{"compound": "Ba4LaBiSe4", "space_group": "P4/nmm", "method": "DFT (PBE)", "calculated density [g/cm3]": 5.46, "signed distance to the hull of all other phases (positive above) [meV/atom]": 11, "cohesive energy (E_coh) [eV atom⁻¹]": 4.35, "electronic density of states at the Fermi level N(E_F) [per eV per atom]": 0.019}
{"compound": "Eu3Ge5 (europium germanide)", "space_group": "P-62m, No. 189", "method": "r2SCAN+rVV10", "net spin moment [μB per atom]": 0.0}
{"compound": "Sr2CrRuO6 (strontium chromium ruthenium oxide)", "space_group": "P-3m1, No. 164", "method": "DFT (r2SCAN)", "calculated density [g/cm3]": 5.84, "signed distance to the hull of all other phases (positive above) [meV/atom]": 16, "cohesive energy (E_coh) [eV atom⁻¹]": 5.45}
{"compound": "K2OsCl4F2", "space_group": "I4/mmm, No. 139", "method": "r2SCAN+rVV10", "volume [Å³ per atom]": 22}
{"compound": "Cs2TlFeF6 (cesium thallium iron fluoride)", "space_group": "Fm-3m, No. 225", "method": "DFT (PBE)", "ΔE_f [eV atom⁻¹]": -2.4}
{"compound": "SnP2S6", "space_group": "P312", "method": "HSE06+D3", "calculated energy gap [eV]": 1.9, "experiment": "SnP2S6 (layered rhombohedral R3): band gap = 2.3 eV (single crystal, UV-Vis-NIR transmission)"}
{"compound": "Ra2HgWO6 (radium mercury tungsten oxide)", "space_group": "R-3, No. 148", "method": "r2SCANh", "volume [Å³ per atom]": 15}
{"compound": "Ti6Mn7H3 (titanium manganese hydride)", "space_group": "R32, No. 155", "method": "DFT (r2SCAN)", "remark": "the magnetic order is undecided", "net spin moment [μB per atom]": 0.0}